With DFT (PBE), we obtain for a hydrogen dopant on an oxygen site (2-fold site) in GaInO3 (R32) (dopant: H, 4.17%) an a-axis length of 5.362 angstrom, a c-axis length of 14.16 angstrom, a mean dopant–neighbour distance over the 2 closest atoms of 1.957 angstrom and a relative variation of the volume per atom of 1.430 %.
With DFT (PBE), we obtain for Mg8As4BrCl3 (R-3m) a mass per unit volume of 3.157 g cm⁻³, a mean NN distance of 2.730 angstrom, an a-axis length of 8.038 angstrom, a c-axis length of 19.18 angstrom, an average distance from Br to its 6 nearest neighbors of 3.039 angstrom and an average distance from Cl to its 6 nearest neighbors of 3.027 angstrom.
With DFT (PBEsol), we obtain for ordered Cd0.2Zn0.8S (R3m) (remark: without LO-TO splitting) a highest optical phonon frequency at Γ of 343 cm^-1.
Calculations on a neutral carbon vacancy in rhombohedral graphite (C) (32-atom simulation cell) with DFT-LDA (remark: doubtful) yield a total spin magnetic moment of the cell of 0.000 μB.
Calculations on the (1 1 1) surface of Ag (12.0-Å-thick slab) with r2SCAN meta-GGA yield a workfunction of 4.41 eV. Measurements on it find a work function of 4.5 eV (single crystal, (111) face, 298 K, UPS secondary electron cutoff).
Calculations on the (0 0 1) surface of PbCl2-type BaF2 (8.0-Å-thick slab) with PET-OMAD-S (machine-learned potential) yield a surface formation energy of 0.43 J/m2. In the lab, BaF2 (Fm-3m) shows a surface energy of 0.28 J/m² (single crystal, solid-vapour).
Calculations on a neutral vacancy on the cobalt sublattice in Co2Ir (Immm) (Co-rich chemical potentials, 24 atoms per supercell, biaxial ε∥ = +4.5% in (010)) with r2SCAN meta-GGA (remark: doubtful: it includes the strain energy of another functional's geometry) yield a defect formation enthalpy ΔHf of 1.41 eV.
Calculations on the (11-20) surface of NiTeSe (P3m1) (9.3 Å film) with revPBE yield a workfunction of 4.63 eV.
Calculations on the (1 1 0) surface of Nowotny–Juza ZnLiN (7.0-Å-thick slab) with RPBE+D3 (remark: doubtful: it includes the strain energy of another functional's geometry) yield a surface formation energy of 1.39 J/m2.
Calculations on S substituting for P in Al2NP (P3m1) (1 in 9) with DFT (PBE) yield an a-axis length of 3.488 angstrom, a c-axis length of 5.809 angstrom, a mean dopant–neighbour distance over the 4 closest atoms of 2.342 angstrom and a relative variation of the volume per atom of 0.362 %.
Calculations on In substituting for Si (site 4 of 4) in TaSi4C5 (P3m1) (1 in 28) with DFT (PBE) yield a near-Fermi-level density of states (DOS, window half-width ≈ 0.4 eV) of 0.198 states/eV per atom.
Calculations on the (1 0 0) surface of IrRu (C2/m) (17.5-Å-thick slab) with DFT (PBEsol) yield a workfunction of 5.37 eV.
Calculations on a sheet of LaYGeI2 (R3m) (2 layers) with DFT (PBE) (remark: doubtful) yield a CBM depth below vacuum of 4.37 eV.
Calculations on the (10-10) surface of InN (6.1-Å-thick slab) with DFT (PBEsol) yield a computed band gap of 0.62 eV. As measured, bulk InN (P63mc) has a band gap of 0.7 eV (photoluminescence).
With PET-OMat-S (machine-learned potential), we obtain for ordered Ta0.5Nb0.5N (Imm2) a polycrystalline shear modulus in the Voigt-Reuss-Hill approximation of 220.5 GPa and an isotropic Young's modulus in the Voigt–Reuss–Hill (VRH) scheme of 541.9 GPa.
With DFT (PBEsol), we obtain for the (100) surface of YPt2Si2 (P4/nmm) (8.4 Å film) (remark: doubtful) a near-Fermi-level density of states (DOS, window half-width ≈ 0.2 eV) of 0.349 states/eV per atom.